First-principles data

InGaSe2I2 (Cm, no. 8), +0.75% (010) biaxial strain
functional: HSE06+D3(BJ)
remark: without LO-TO splitting
highest-frequency Γ mode without LO–TO splitting: 268 cm⁻¹

Ta2Li (P2_1/m, no. 11), pressure: 5 GPa
functional: HSE
remark: without LO-TO splitting
highest-frequency Γ mode without LO–TO splitting: 440 cm⁻¹

NiCu2In4 (R-3m, no. 166), +1% (0001) biaxial strain
functional: PET-MAD-S 1.6 (machine-learned potential)
remark: without LO-TO splitting
highest-frequency Γ mode without LO–TO splitting: 235 cm⁻¹

NaCl-type GaN
functional: PET-MAD-S 1.6 (machine-learned potential)
remark: without LO-TO splitting
highest-frequency Γ mode without LO–TO splitting: 267 cm⁻¹
measured: GaN (F-43m): highest zone-centre phonon = 552 cm⁻¹

TiNbV4 (F-43m)
functional: r²SCAN
remark: without LO-TO splitting
highest-frequency Γ mode without LO–TO splitting: 331 cm⁻¹

TiN, -1% (111) biaxial strain
functional: GFN1-xTB (tight binding)
remark: without LO-TO splitting
highest-frequency Γ mode without LO–TO splitting: 296 cm⁻¹

NiAl2 (Cmmm, no. 65)
functional: SevenNet-l3i5 (machine-learned potential)
remark: without LO-TO splitting
highest-frequency Γ mode without LO–TO splitting: 413 cm⁻¹

ZrNi2Sn (P63/mmc)
functional: GGA-PBEsol
remark: without LO-TO splitting
highest-frequency Γ mode without LO–TO splitting: 239 cm⁻¹

HfRuRhGa (F-43m, no. 216), under biaxial strain of +4.5% in the (001) plane, other dimensions fixed
functional: PET-OMat-S (machine-learned potential)
remark: without LO-TO splitting
highest-frequency Γ mode without LO–TO splitting: 183 cm⁻¹

Be3CdTe4 (P-43m, no. 215), constrained to the Be3ZnTe4 lattice
functional: HSE
remark: without LO-TO splitting
highest-frequency Γ mode without LO–TO splitting: 512 cm⁻¹

CsGeSbCl6 (P312, no. 149), constrained to the CsGeSbBr6 lattice
functional: GGA-PBEsol
remark: without LO-TO splitting
highest-frequency Γ mode without LO–TO splitting: 231 cm⁻¹

ScIrGa5 (P4/mmm, no. 123)
functional: GGA-PBEsol
remark: without LO-TO splitting
highest-frequency Γ mode without LO–TO splitting: 258 cm⁻¹

InGa3AsSb3 (P3m1, no. 156)
functional: PET-MAD-S 1.6 (machine-learned potential)
remark: without LO-TO splitting
highest-frequency Γ mode without LO–TO splitting: 250 cm⁻¹

V2NiSi2 (Immm, no. 71)
functional: r²SCAN
remark: without LO-TO splitting
highest-frequency Γ mode without LO–TO splitting: 550 cm⁻¹

Cd3HgZn2Se6 (P3m1, no. 156)
functional: r²SCAN
remark: without LO-TO splitting
highest-frequency Γ mode without LO–TO splitting: 228 cm⁻¹

Al4AsSb3 (Pmm2)
functional: r²SCAN
remark: without LO-TO splitting
highest-frequency Γ mode without LO–TO splitting: 354 cm⁻¹

ε-TaN (P-62m, no. 189)
functional: optB88-vdW
remark: without LO-TO splitting
highest-frequency Γ mode without LO–TO splitting: 680 cm⁻¹

MgHgZn3S5 (R3m, no. 160)
functional: GGA-PBEsol
remark: without LO-TO splitting
highest-frequency Γ mode without LO–TO splitting: 386 cm⁻¹

Na2HgCl4 (Cmmm)
functional: GGA-PBEsol
remark: without LO-TO splitting
highest-frequency Γ mode without LO–TO splitting: 206 cm⁻¹

Pd3Ge (Pm-3m, no. 221), constrained to the Pd3Sn lattice
functional: GGA-PBEsol
remark: without LO-TO splitting
highest-frequency Γ mode without LO–TO splitting: 188 cm⁻¹

Nb5VMo2 (C2, no. 5), uniaxially strained by -4.5% along [100]
functional: GGA-PBEsol
remark: without LO-TO splitting
highest-frequency Γ mode without LO–TO splitting: 261 cm⁻¹

MoGeO2 (R-3m), -2% uniaxial strain along [11-20]
functional: HSE
remark: without LO-TO splitting
highest-frequency Γ mode without LO–TO splitting: 596 cm⁻¹

Mg2CdSc6In3 (C2/m), +1.2% biaxial strain in the (100) plane
functional: r²SCAN
remark: without LO-TO splitting
highest-frequency Γ mode without LO–TO splitting: 286 cm⁻¹

Ba2V3O9 (P2_1, no. 4), uniaxially strained by +0.75% along [001]
functional: GGA-PBEsol
remark: without LO-TO splitting
highest-frequency Γ mode without LO–TO splitting: 911 cm⁻¹

BSi2P (I-42d), at 8 GPa
functional: AM05
remark: without LO-TO splitting
highest-frequency Γ mode without LO–TO splitting: 824 cm⁻¹

Ga4AlSb2As3 (R3m, no. 160)
functional: PET-OMat-S (machine-learned potential)
remark: without LO-TO splitting
highest-frequency Γ mode without LO–TO splitting: 350 cm⁻¹

BaHfP2O8 (P-3m1)
functional: GGA-PBEsol
remark: without LO-TO splitting
highest-frequency Γ mode without LO–TO splitting: 1187 cm⁻¹

spinel Zr3N4
functional: r²SCAN
remark: without LO-TO splitting
highest-frequency Γ mode without LO–TO splitting: 785 cm⁻¹

In2SnS (I-42d), +0.75% uniaxial strain along [110]
functional: r²SCAN
remark: without LO-TO splitting
highest-frequency Γ mode without LO–TO splitting: 223 cm⁻¹

LuAl (Pm-3m, no. 221), uniaxially strained by +1.6% along [001], zero transverse strain
functional: GGA-PBEsol
remark: without LO-TO splitting
highest-frequency Γ mode without LO–TO splitting: 234 cm⁻¹

NaLi2BiBr6 (R-3)
functional: GGA-PBEsol
remark: without LO-TO splitting
highest-frequency Γ mode without LO–TO splitting: 262 cm⁻¹

RbMgAs3O6 (R3, no. 146)
functional: r²SCAN
remark: without LO-TO splitting
highest-frequency Γ mode without LO–TO splitting: 872 cm⁻¹